First-principles data

DFT-PBEsol gives AlGaO3 (R32) (-3.6% biaxial strain in the (11-20) plane, other dimensions held) a calculated energy band gap of 4.71 eV. In the lab, AlGaO3 (alloy, R-3c) shows a band gap of 6.45 eV (film, XPS energy-loss onset). rSCAN predicts that zinc-blende indium(III) phosphide has a calculated energy band gap of 1.02 eV. In experiments on it, the band gap is 1.35 eV (sphalerite, at Γ).